{"formula": "YLi3P2", "sg": "No. 164", "xc": "DFT-r2SCAN", "formation energy [eV/atom]": -1.2}
{"formula": "Ga2Sb4N3As3", "sg": "No. 25", "xc": "DFT-r2SCAN", "remark": "without LO-TO splitting", "highest zone-center phonon frequency [cm-1]": 465}
{"formula": "Ga2ZnSTe2Se", "sg": "No. 1", "case": "+1.6% biaxial strain in the (100) plane", "xc": "DFT-r2SCAN", "lowest optical phonon at the zone centre (negative if imaginary) [cm⁻¹]": 66.98, "mean electronic relative permittivity": 7.533, "long-wavelength refractive index (mean over directions)": 2.745}
{"formula": "Co3CuAl2", "sg": "P4mm", "case": "+1.5% biaxial strain in the (001) plane", "xc": "DFT-r2SCAN", "density of states within about 0.2 eV of the Fermi level [states/eV per atom]": 0.684, "spin polarisation near the Fermi level [%]": -49.33, "largest spin moment on one atom [μB]": 1.748, "energy relative to the unstrained cell [meV/atom]": 0.905, "mean in-plane stress, positive in tension [GPa]": 1.226}
{"formula": "NiRh2", "sg": "Immm", "xc": "DFT-PBEsol", "density of states within about 0.2 eV of the Fermi level [states/eV per atom]": 1.695, "mean Fermi velocity [10⁵ m/s]": 2.710, "shear modulus (Hill average) [GPa]": 131.9, "Young's modulus (Hill average) [GPa]": 341.1, "Drude plasma energy (mean over directions) [eV]": 6.042, "resistivity times mean free path, ρλ (mean over directions) [10⁻¹⁶ Ω m²]": 4.904}
{"formula": "B5N4P", "sg": "I-4", "xc": "DFT-PBEsol", "bulk modulus [GPa]": 308}
{"formula": "Sc4CuRuAg4", "sg": "Cmmm", "xc": "DFT-HSE06", "formation energy [eV/atom]": -0.4}
{"formula": "PbZrZnO5", "sg": "No. 2", "xc": "DFT-PBEsol", "mean electron effective mass [m_e]": 0.33}
{"formula": "VZn2N3", "sg": "No. 36", "case": "on the lattice of Zn2TaN3", "xc": "MN12-SX", "theoretical smallest direct gap [eV]": 2.645, "expt.": "VZn2N3 (alloy, P63mc): band gap = 2.15 eV (film, optical transmittance edge)"}
{"formula": "ZrGeSb", "sg": "No. 129", "case": "+1% uniaxial strain along [001]", "xc": "DFT-PBEsol", "theoretical band gap [eV]": 0.0}
{"formula": "L12 TaRh3", "sg": "Pm-3m", "case": "-1.2% uniaxial strain along [110]", "xc": "DFT-r2SCAN", "lowest optical phonon at the zone centre (negative if imaginary) [cm⁻¹]": 124.7}
{"formula": "Zn3MgS3Se", "sg": "No. 156", "xc": "DFT-PBEsol", "lowest optical phonon at the zone centre (negative if imaginary) [cm⁻¹]": 49.87, "mean lattice thermal conductivity at 300 K [W/(m K)]": 12.61, "lattice thermal conductivity across the c axis at 300 K [W/(m K)]": 14.32, "lattice thermal conductivity along the c axis at 300 K [W/(m K)]": 9.203, "mean lattice thermal conductivity at 300 K with a single isotope of each element [W/(m K)]": 13.10}
{"formula": "Al6AsP3Sb2", "sg": "No. 1", "xc": "DFT-r2SCAN", "hole mass (harmonic mean over directions) [m_e]": 0.400}
{"formula": "C11b AlCr2", "case": "-1.6% biaxial strain in the (110) plane", "xc": "DFT-r2SCAN", "volume [Å³/atom]": 12}
{"formula": "TiCs2F6", "sg": "No. 164", "xc": "revPBE0+SOC", "theoretical band gap [eV]": 8.0}
{"formula": "Zr2Fe2Al", "sg": "C2/m", "xc": "OFR2", "density of states within about 0.4 eV of the Fermi level [states/eV per atom]": 0.837}
{"formula": "RhNaRb2I4Br2", "sg": "No. 12", "case": "at 4 GPa", "xc": "DFT-PBEsol", "remark": "doubtful", "mean electronic relative permittivity": 5.895, "long-wavelength refractive index (mean over directions)": 2.428}
{"formula": "Al2GaPAs2", "sg": "No. 71", "xc": "GFN1-xTB (tight binding)", "volume [Å³/atom]": 17}
{"formula": "InTi6Ge", "sg": "No. 187", "xc": "DFT-PBEsol", "lowest optical phonon at the zone centre (negative if imaginary) [cm⁻¹]": 109.4, "resistivity from phonons at 300 K (in the basal plane) [μΩ cm]": 169.8, "resistivity from phonons at 300 K (along c) [μΩ cm]": 62.85, "electron-phonon coupling constant λ": 0.491, "electrons' mean free path at 300 K [nm]": 2.241}
{"formula": "Zn6SSe5", "sg": "No. 156", "xc": "DFT-PBEsol", "formation energy [eV/atom]": -0.7}
{"formula": "AlCu2Hf", "sg": "No. 194", "case": "on the lattice of TiCu2Al", "xc": "DFT-HSE06", "theoretical band gap [eV]": 0.0}
{"formula": "Ni2CoCr", "sg": "No. 123", "case": "on the lattice of CrCoPt2", "xc": "DFT-r2SCAN", "density of states within about 0.2 eV of the Fermi level [states/eV per atom]": 1.116, "mean Fermi velocity [10⁵ m/s]": 2.471, "spin polarisation near the Fermi level [%]": -0.13, "largest spin moment on one atom [μB]": 3.260}
{"formula": "Pt2TiS2Se4", "sg": "No. 156", "xc": "DFT (LDA)", "volume [Å³/atom]": 19}
{"formula": "Au2Ge2BiSb", "sg": "No. 6", "case": "+1% uniaxial strain along [001]", "xc": "HSEsol", "remark": "doubtful: it relaxed to a cell whose proportions differ from the given one's by over 8%", "volume [Å³/atom]": 22}
{"formula": "Zr3N", "sg": "No. 182", "xc": "TM", "volume [Å³/atom]": 18}
{"formula": "Pt4PdLa", "sg": "No. 65", "case": "on the lattice of LaPdNi4", "xc": "MACE-MPA-0 (machine-learned potential)", "lowest optical phonon at the zone centre (negative if imaginary) [cm⁻¹]": -77.41}
{"formula": "KLiO", "sg": "P4/nmm", "xc": "DFT-PBEsol", "shear modulus (Hill average) [GPa]": 26.68, "Young's modulus (Hill average) [GPa]": 65.49, "elastic constant C11 [GPa]": 96.35, "elastic constant C12 [GPa]": 28.09, "elastic constant C13 [GPa]": 29.28}
{"formula": "Al2Pt3Mo", "sg": "No. 123", "xc": "DFT-r2SCAN", "lowest optical phonon at the zone centre (negative if imaginary) [cm⁻¹]": 49.56}
{"formula": "Zn2Pb2Se3Te", "sg": "No. 8", "xc": "r2SCAN+rVV10", "volume [Å³/atom]": 28}
{"formula": "VTiTaO6", "sg": "P42nm", "xc": "AM05", "largest spin moment on one atom [μB]": 1.650}
{"formula": "NbGaBa2O6", "sg": "No. 225", "xc": "DFT (LDA)", "mean electronic relative permittivity": 5.172, "long-wavelength refractive index (mean over directions)": 2.274, "birefringence (extraordinary less ordinary index)": 0.000}
{"formula": "Zn2HgCdS4", "sg": "No. 121", "xc": "PET-OMat-S (machine-learned potential)", "lowest optical phonon at the zone centre (negative if imaginary) [cm⁻¹]": 49.67}